First-principles data

| Compound | Symmetry | Theory | Remark | Logarithmic volume derivative of the magnetic moment | Bulk modulus [GPa] | expt. |
|---|---|---|---|---|---|---|
| strontium iridium tin nitride Sr5IrSnN2 | P4/mmm, no. 123 | r2SCAN+rVV10 | - | 0.28 | 51.4 | - |
| Zr3Al2N | P4132 | r²SCAN | - | 0.06 | 148 | - |
| intermetallic ZrFe4Ir | F-43m, no. 216 | r²SCAN | - | 0.87 | 179 | - |
| silver zinc chromium selenide AgZnCr4Se8 | F-43m, no. 216 | r²SCAN | - | 0.55 | 74.7 | - |
| yttrium tin phosphide Y8Sn5P | I-4, no. 82 | r²SCAN | - | 2.15 | 64.3 | - |
| manganese germanide Mn3Ge | Pm-3n, no. 223 | r²SCAN | - | 0.93 | 77.6 | Mn3Ge (hexagonal kagome, antiferromagnetic, P63/mmc): bulk modulus = 65.9 GPa (single crystal, 300 K, resonant ultrasound spectroscopy) |
| intermetallic FePd9Sn2 | P4/mmm, no. 123 | r²SCAN | - | 0.10 | 172 | - |
| CeCo4B4 | P42/nmc | r²SCAN | - | 1.82 | 231 | - |
| intermetallic TiVCrMn | P4mm, no. 99 | r²SCAN | - | 2.47 | 83.1 | - |
| CaSc5 | Cm | r²SCAN | - | 0.02 | 46.0 | - |
| intermetallic WFe4Ru | F-43m, no. 216 | r²SCAN | - | 1.42 | 203 | - |
| intermetallic Mn2ZnGa2 | C2/m, no. 12 | r²SCAN | - | 0.72 | 63.7 | - |
| vanadium manganese silicide V3Mn3Si2 | R32, no. 155 | r²SCAN | - | 7.08 | 88.2 | - |
| intermetallic NiPd4Pt | P2/m, no. 10 | r²SCAN | - | 0.74 | 191 | - |
| intermetallic Ti5Ru | P4/mmm, no. 123 | r²SCAN | - | 2.09 | 130 | - |
| cobalt iron rhodium sulfide CoFeRhS4 | P4_122, no. 91 | r²SCAN | - | 0.91 | 86.2 | - |
| iron iridium gallium silicide Fe4Ir2GaSi | P-4m2, no. 115 | r²SCAN | - | 0.96 | 205 | - |
| intermetallic CoNiPt2 | Pmmm, no. 47 | r²SCAN | - | 0.44 | 213 | - |
| lanthanum vanadium germanide LaVGe | P4/nmm, no. 129 | r²SCAN | - | 1.62 | 56.6 | - |
| manganese palladium arsenide MnPd6As | P4/mmm, no. 123 | r²SCAN | - | 0.12 | 167 | - |
| manganese iron aluminum sulfide MnFeAlS4 | P4_122, no. 91 | r²SCAN | - | 0.40 | 81.2 | - |
| intermetallic TiCo4Cu | F-43m, no. 216 | r²SCAN | - | 1.05 | 177 | - |
| ScTiAl2 | P4/mmm | r²SCAN | - | 11.2 | 95.0 | - |
| cerium iron boride Ce5Fe2B6 | R-3m, no. 166 | r²SCAN | - | 3.31 | 51.0 | - |
| Ti2CoIn | C2/m | r²SCAN | - | 3.93 | 110 | - |
| intermetallic HoCo3Cu2 | P6/mmm, no. 191 | r²SCAN | 4f moments left out | 0.77 | 131 | - |
| Ti10Sn6B | P-31m | r²SCAN | - | 9.58 | 116 | - |
| Sc2Fe2GeSiC | Cm, no. 8 | r²SCAN | - | 1.47 | 124 | - |
| WFe5 | P4/mmm | r²SCAN | - | 0.96 | 195 | - |
| Cu3Ni4NbO12 | Cm | r2SCAN+U | - | 0.51 | 189 | - |
| manganese zinc aluminum carbide Mn4ZnAlC2 | P-6m2, no. 187 | r²SCAN | - | 0.72 | 145 | - |
| dysprosium cobalt silicide DyCoSi | Pnma, no. 62 | r²SCAN | 4f moments left out | 4.05 | 93.1 | - |